We ran r²SCAN+rVV10 on Ag2OsBr6 (R-3) and found that its bulk modulus is 21 GPa.
When a (1 1 1)-oriented fcc indium surface is calculated with DFT-r2SCAN, the surface energy is 0.34 J/m2. When In (I4/mmm) is measured, the mean surface energy is 0.63 J/m² (generally measured just below melting point).
We ran r²SCAN+rVV10 on Zr4NbTe4 (I4/m) and found that its bulk modulus is 74 GPa.
When a (11-20)-oriented Hf2Te3 surface (R-3) is calculated with r²SCAN+rVV10, the surface energy is 0.78 J/m2.
When Cu6Zn3Ga (P2_1/m) is calculated with DFT-r2SCAN, the density is 8.70 g/cm³, the energy above competing phases is 17 meV/atom, the cohesive energy is 3.15 eV/atom and the states at Fermi level is 0.26 per eV per atom.
When PtGa (P213) is calculated with DFT-r2SCAN, the energy of formation is -0.68 eV/atom. When PtGa (P213) is measured, the formation enthalpy is -115 kJ/mol (give or take 0.024, by direct synthesis calorimetry).
When CuIn2AsTe2 (I-4m2) is calculated with r²SCAN+rVV10, the mean electron mass is 0.03 m_e.
When a (1 0 1)-oriented Y4C5 surface (P2/m) is calculated with DFT-r2SCAN, the surface energy is 1.15 J/m2.
We ran DFT-r2SCAN on LuRh3B2 (P6/mmm) and found that its surface energy of the lowest termination of the easiest face is 1.92 J/m².
We ran r²SCAN0 on alpha-strontium germanate and found that its energy of formation is -2.54 eV/atom.
We ran r²SCAN+rVV10 on a (0 1 0)-oriented MgSbF5 surface (C2/c) (remark: about 0.7 eV less on a face of like energy) and found that its semilocal ionisation energy is 8.03 eV and its semilocal electron affinity is 3.14 eV.
When Hf6N5 (C2/m) is calculated with DFT-PBEsol, the shear modulus is 136 GPa and the Young's modulus is 346 GPa.
When a (1 1 2)-oriented CrVO4-type indium(III) phosphate surface is calculated with r²SCAN+rVV10, the semilocal electron affinity is 5.00 eV and the semilocal ionisation energy is 8.34 eV.
We ran DFT-r2SCAN on a (0001)-oriented scandium(III) oxide surface (R-3c) (on: cation) and found that its adsorption energy of NH3 on a metal or metalloid ion is -1.38 eV.
We ran DFT-r2SCAN on Zr2ZnAs (Amm2) and found that its net moment is 0.00 μB/atom.
We ran DFT-r2SCAN on Zr6Ru7Ga16 (Fm-3m) and found that its volume is 16.1 Å³/atom.